Calculated properties

- Au₂InAlS₂Se₂ [C2], -2% biaxial strain in the (010) plane: r2SCANh calculated bandgap energy 2.65 eV
- MgZrPtAg intermetallic [F4̄3m]: DFT (LDA) volume 17.2 Å³ per atom
- Pd2Au3In3 [P-62m]: DFT-PBEsol stiffness matrix element C33 138.9 GPa, stiffness matrix element C44 49.83 GPa, Poisson's ratio (Voigt–Reuss–Hill average) 0.347, longitudinal wave velocity of the polycrystalline aggregate 3.751 km s⁻¹, v_t (polycrystal) 1.814 km s⁻¹, Debye temperature derived from elastic moduli 231.5 K
- YZrLi2 [Fm-3m]: HISS min. optical phonon freq. at Γ (imag. as negative) 158.5 1/cm
- Mg6Pd2Al [P-3m1]: PET-MAD-S 1.6 (machine-learned potential) min. optical phonon freq. at Γ (imag. as negative) 60.31 1/cm
- MgAg₂GeSe₄ [I4̄], -0.8% uniaxial strain along [100]: DFT-HSE06 calculated smallest direct gap 1.602 eV, elastic strain energy 0.150 meV per atom, uniaxial stress (tension positive) -0.230 GPa
- MgZnSSe [R3m], -1.5% biaxial strain in the (10-10) plane: DFT-r2SCAN static dielectric constant 7.8
- beta-ZrSi, +2% biaxial strain in the (010) plane: DFT-HSE06 volume 18.0 Å³ per atom; vs measured: unstrained ZrSi (Cmcm): volume = 17.49 Å³/atom (diffraction)
- potassium copper sulfide KCuS [Pnma]: DFT-HSE06 min. optical phonon freq. at Γ (imag. as negative) 28.44 1/cm
- YZrZn2 [Fm-3m]: SevenNet-l3i5 (machine-learned potential) min. optical phonon freq. at Γ (imag. as negative) 123.7 1/cm
- KMg₄SbBi₂ [P4/mmm], +1.6% uniaxial strain along [001]: DFT-HSE06 length of lattice vector a 4.734 angstrom, c-axis lattice parameter 11.40 angstrom, theoretical density 4.395 g/cm^3, average nearest-neighbor distance 3.044 angstrom, smallest first-neighbour distance of potassium 4.005 angstrom, maximum distance from K to its first-shell neighbors 4.734 angstrom
- indium gallium antimonide In₄GaSb₅ [I4̄]: DFT-PBEsol volume 33.3 Å³ per atom
- MgPb2Se3 [P-3m1], +2.4% biaxial strain in the (0001) plane, other dimensions held: DFT (LDA) CBM effective mass 0.12 m_0
- TaO [Fm-3m]: TM density of states within about 0.4 eV of the Fermi energy 0.653 states/eV per atom
- InGa₂NAs₂ [Cm]: DFT-r2SCAN density of states within about 0.2 eV of the Fermi energy 0.044 states/eV per atom
- lead tin oxide Pb₃SnO [Pm3̄m]: DFT-HSE06 (remark: without LO-TO splitting) highest-frequency Γ mode without LO–TO splitting 73 1/cm